Compound, Symmetry, System, Functional, Remark, Result, measured
GaAlP2, P3m1, on the lattice of GaAlAs2, PBE, -, nearest-neighbor distance averaged over all atoms 2.482 Å; average of the 4 shortest interatomic distances from the P site 2.486 Å, -
Sc2SeTe2, -, "two-dimensional crystal, -1.2% uniaxial strain in its plane, at right angles to a shortest lattice vector", PBE, doubtful, CBM effective mass 0.53 m_0, -
LaSi2NbO8, No. 119, +0.75% biaxial strain in the (001) plane, PBE, -, E(ε) − E(0) 0.977 meV/atom; direction-averaged in-plane stress σ_ip (positive for tension) 2.004 GPa, -
NbTeSe, -, two-dimensional crystal, LDA, -, density of states within about 0.2 eV of the Fermi energy 1.022 states/eV per atom; in-plane ⟨Y_2D⟩ 73.09 N/m, -
AlInPAs, No. 25, +1.8% shear strain between [100] and [010], PBEsol, -, nearest-neighbor distance averaged over all atoms 2.485 Å; shortest P–neighbor distance in the first coordination shell 2.400 Å; largest P–ligand distance in the first coordination shell 2.539 Å, -
CdHgZnSe3, Imm2, -, HSE06, -, calculated bandgap 1.18 eV, -
V2AlC MAX phase, P63/mmc, +1% uniaxial strain along [0001], revTPSS, -, calculated bandgap 0.00 eV, "unstrained V2AlC (MAX phase, P63/mmc): band gap = 0 eV (a metal, no gap)"
TiHfO4, No. 125, started as P4/nbm, PBE, -, ΔH_f -3.28 eV per atom, "TiHfO4 (orthorhombic alpha-PbO2 type, disordered, Pbcn): formation enthalpy = -2034 kJ/mol, or -3.513 eV/atom (powder, 298 K, oxide-melt solution calorimetry with tabulated oxide enthalpies)"
CdZnTe2, P3m1, -, GLLB-SC, -, calculated E_g (direct) 1.196 eV, -
w-BAs, -, -, PBEsol, -, lowest zone-center optical phonon frequency (negative if imaginary) 130.1 1/cm, -
HfSc6MgO12, No. 5, -, r²SCAN, -, CBM effective mass 0.78 m_0, -
2H-WSe2, P63/mmc, -, PBE0, -, calculated E_g (direct) 2.854 eV, "smallest direct gap = 1.69 eV (as the energy of the A exciton, extrapolated to 0 K, by reflectance contrast spectroscopy, on a flake 20 nm thick)"